Computed values

Li3N-type Na3N
functional: PBE+D3(BJ)
mean atomic volume: 19.6 Å3/atom
expt.: Na3N (Pm-3m): volume 26.37 Å³/atom (293 K, diffraction)

Nb3W3Zn4 [Amm2]
functional: DFT (PBE)
density: 11.50 g cm⁻³
average nearest-neighbor distance ⟨d_NN⟩: 2.499 Å
cell parameter a: 3.431 Å
b-axis length: 9.584 Å
unit-cell edge length c: 9.587 Å
average distance from the Nb site to its 6 nearest neighbors: 2.654 Å

MgMnSeTe [Pm], +2% [001] uniaxial strain
functional: DFT (PBEsol)
highest spin magnetic moment among all atomic sites: 4.176 μB
strain energy: 2.113 meV per atom
longitudinal stress in uniaxial tension (+) or compression (−): 1.561 GPa

Fe2SbPSe6, ultrathin sheet, using the Mn2SbPSe6 cell parameters
functional: DFT (PBE)
remark: doubtful
electron work function: 4.52 eV

2H-SiC [P63mc], +2% biaxial strain in (11-20), no Poisson relaxation
functional: MEAM (force field)
strain energy: 14.24 meV per atom
average in-plane stress (σ_xx + σ_yy)/2 (tensile > 0): 10.59 GPa

Ni3N4 [Fd-3m]
functional: PET-OMAD-S (machine-learned potential)
second-order elastic constant C11: 259.6 GPa
second-order elastic constant C12: 281.9 GPa
second-order elastic constant C44: 63.89 GPa

CdMn2ZnTe4 [Cm]
functional: DFT (PBEsol)
net magnetic moment μ: 1.25 Bohr magnetons per atom

W2NbCN2 [Pm]
functional: DFT (PBE)
electronic density of states near the Fermi level (within about 0.2 eV): 0.343 states/eV per atom

V2Ir3Cu3 [P-4m2], P = 15 GPa
functional: DFT (PBEsol)
(V − V_0)/V_0: -5.167 %

NbSiBi [P4/nmm]
functional: DFT (PBEsol)
E_form: -0.29 eV atom⁻¹

CaCdAl [P-62m]
functional: MACE-MPA-0 (machine-learned potential)
mean atomic volume: 24.2 Å3/atom

NbCr3C4 [C2/m], spins ferromagnetic
functional: rev-vdW-DF2
electronic density of states near the Fermi level (within about 0.4 eV): 0.713 states/eV per atom
DOS spin polarization near E_F: 30.65 %
highest spin magnetic moment among all atomic sites: 1.593 μB

In4AlP2Sb3 [Imm2], (001) in-plane biaxial strain of -0.5%
functional: DFT-LDA
strain energy: 0.360 meV per atom
average in-plane stress (σ_xx + σ_yy)/2 (tensile > 0): -0.395 GPa

LaTeCl [P4/nmm], -3.6% [110] uniaxial strain
functional: PBEsol+D3
mean atomic volume: 26.8 Å3/atom

corundum-type In2O3 [R-3c]
functional: DFT (PBE)
E_form: -1.56 eV atom⁻¹
expt.: formation enthalpy -925.92 kJ/mol (α, 298 K)

In7P4As3 [Cm], +2.4% biaxial strain in the (001) plane, other dimensions held
functional: GFN1-xTB (tight binding)
strain energy: 12.78 meV per atom
average in-plane stress (σ_xx + σ_yy)/2 (tensile > 0): 2.979 GPa

Hg3NF3 [Pm-3m]
functional: DFT (PBEsol)
density: 10.17 g cm⁻³
average nearest-neighbor distance ⟨d_NN⟩: 2.395 Å
cell parameter a: 4.789 Å
average distance from the Hg site to its 6 nearest neighbors: 2.395 Å

LaScO3 [I4/mcm]
functional: r2SCAN meta-GGA
calculated E_gap: 3.75 eV
expt.: LaScO3 (Pnma): band gap 6.0 eV (onset of optical conductivity)

BaYAgCuO5 [P4mm], (001) in-plane biaxial strain of -1%
functional: SCAN
DOS spin polarization near E_F: -34.70 %
highest spin magnetic moment among all atomic sites: 0.331 μB

BaMn2As2 [I4/mmm], (001) in-plane biaxial strain of +0.5%
functional: CHGNet 0.3.0 (machine-learned potential)
mean atomic volume: 21.6 Å3/atom

Fe2Co3Ni3 [P-4m2], (001) in-plane biaxial strain of -1.6%
functional: DFT (PBEsol)
electronic density of states near the Fermi level (within about 0.2 eV): 0.775 states/eV per atom
DOS spin polarization near E_F: -59.56 %
highest spin magnetic moment among all atomic sites: 2.693 μB
strain energy: 5.595 meV per atom
average in-plane stress (σ_xx + σ_yy)/2 (tensile > 0): -4.860 GPa

MgSnP2C2 [Pmm2]
functional: r2SCAN meta-GGA
electronic density of states near the Fermi level (within about 0.2 eV): 0.272 states/eV per atom

Ho2Co3C6 [Cmmm]
functional: DFT (PBE)
E_form: 0.23 eV atom⁻¹

Co4C2AsCl [P-6m2]
functional: r2SCAN meta-GGA
electronic density of states near the Fermi level (within about 0.2 eV): 0.398 states/eV per atom